Calculated properties

HfGeSe [P4/nmm] by PBEsol → cell volume per atom 18.4 Å³/atom [lab value: volume 18.61 Å³/atom (diffraction)]
LaLuS3 [Pnma] by HSE06 → cell volume per atom 24.4 Å³/atom